Calculations on Li22Co11O20F4 (#5) with r2SCAN+U yield a calculated lowest direct bandgap of 3.01 eV. With r2SCAN+rVV10, we obtain for the (213) facet of Cu2BeGeSe4 (#82) (remark: may be polar) a surface energy γ of 0.7 J/m². Calculations on Fe2Rh3Be4Si (#123) with r²SCAN yield an elastic shear modulus of 114 GPa and a Young's modulus of elasticity of 284 GPa. Calculations on AlBPN (#160) with r²SCAN yield a B_0 of 176 GPa. With r2SCAN+rVV10, we obtain for Sc2SnSiSe6 (#2) an E_f of -1.2 eV atom⁻¹. With r2SCAN+U, we obtain for copper(I) orthovanadate (Cu3VO4) (#121) a volume of 11 Å^3/atom. With the RPA on the bulk modulus (on r2SCAN's orbitals), we obtain for BiPtRh2O6 (#65) a bulk modulus K calculated within the RPA of 205 GPa. With DD-r2SCANH with spin-orbit coupling, we obtain for zinc aluminum selenide (ZnAl2Se4) (#98) a calculated VBM–CBM gap of 3.6 eV. As measured, ZnAl2Se4 (I-4) has a band gap of 3.52 eV (13 K, optical energy gap). With r²SCAN, we obtain for the (21-31) facet of Pd15P2 (#148) a surface energy γ of 1.5 J/m². With r2SCAN+U, we obtain for Ru2VO4F2 (Pnnm) (remark: the magnetic order is undecided) a maximum on-site magnetic moment of 2.27 Bohr magnetons, a volume magnetization μ_0M of 0.00 T, an abs((N_↑ − N_↓)/(N_↑ + N_↓)) at E_F of 0.00 % and a ferromagnetic stabilization energy relative to the lowest competing magnetic order of -2 meV per magnetic atom. Calculations on CaReSiO5 (C2/c) with HSE06 yield a calculated lowest direct bandgap of 2.75 eV. Calculations on the (-111) facet of CsK4BaMg8Ga8(NO)F48·2H2O (#1) with r²SCAN (remark: may be polar) yield a surface energy γ of 0.6 J/m². With r2SCAN+rVV10, we obtain for PdGa2Se4 (#87) a volume of 23 Å^3/atom. With HSEsol, we obtain for Na4HgS3 (#38) a calculated VBM–CBM gap of 3.4 eV. With r²SCAN, we obtain for K4LiSn2N3 (#5) an E_f of -0.2 eV atom⁻¹. With r2SCAN+rVV10, we obtain for CuAlSnF7 (#129) an E_f of -2.7 eV atom⁻¹. With G0W0@HSE06, we obtain for NaBrF2 (R-3m) a minimum direct G0W0 band gap (HSE06 starting point) of 6.17 eV and a difference between the lowest direct and fundamental band gaps (E_dir − E_g) from G₀W₀ on top of HSE06 of 0.06 eV. Calculations on ScZrPt2GeAs (#11) with r2SCAN+D4 yield an E_f of -1.1 eV atom⁻¹. Calculations on YAlSiTe (#156) with HSE06 yield a calculated VBM–CBM gap of 0.3 eV. Calculations on the (102) surface of LaCrCoSi2 (P4/nmm) with r²SCAN yield an E_vac − E_F of 3.9 eV. Calculations on VCo4H5 (#87) with r²SCAN yield a mass density of 7.63 g/cm3, a formation energy with respect to competing phases of 123 meV atom⁻¹, a cohesive energy per atom of 3.49 eV atom⁻¹ and a D(E_F) of 0.45 per eV per atom. Calculations on the (10-2) facet of Ni2BeSi (#4) (spin-restricted) with r²SCAN yield an E_vac − E_F of 5.0 eV. Calculations on Mn5Co2Al (#123) with r²SCAN yield an elastic shear modulus of 84 GPa and a Young's modulus of elasticity of 204 GPa. Calculations on the (10-10) facet of C14 TaFe2 with r²SCAN yield an E_vac − E_F of 4.4 eV.